DFT (PBE) run on SnWO5 (space group Pm), at 5 GPa finished: unit-cell parameter a = 3.760 Å, unit cell dimension b = 3.753 Å, lattice parameter c = 6.595 Å, ρ = 6.852 g/cm³, mean NN distance = 1.895 Å, minimum distance from O to its nearest neighbors = 1.795 Å
PBE+D3(BJ) run on CdCl2-type nickel dichloride, biaxially strained by -3% in the (0001) plane finished: unit-cell parameter a = 3.345 Å, lattice parameter c = 17.43 Å, ρ = 3.823 g/cm³, mean NN distance = 2.359 Å, minimum distance from Ni to its nearest neighbors = 2.359 Å, maximum first-shell bond length around nickel = 2.359 Å; vs measured: unstrained NiCl2 (R-3m): a = 3.465, c = 17.304 Å (single crystal, single-crystal X-ray diffraction); unstrained NiCl2 (hexagonal, R-3m): density 3.55 g/cm³ (298 K)
DFT (PBE) run on orthorhombic PdNiGeSi (space group #31), biaxially strained by +1% in the (100) plane finished: unit-cell parameter a = 3.285 Å, unit cell dimension b = 5.784 Å, lattice parameter c = 6.107 Å, ρ = 7.610 g/cm³, mean NN distance = 2.412 Å, minimum distance from Pd to its nearest neighbors = 2.469 Å
DFT (PBEsol) run on InNaO (space group P4/mmm), +1% biaxial strain in the (001) plane finished: unit-cell parameter a = 3.380 Å, lattice parameter c = 4.437 Å, ρ = 5.037 g/cm³, mean NN distance = 2.276 Å, minimum distance from In to its nearest neighbors = 2.219 Å, maximum first-shell bond length around indium = 2.219 Å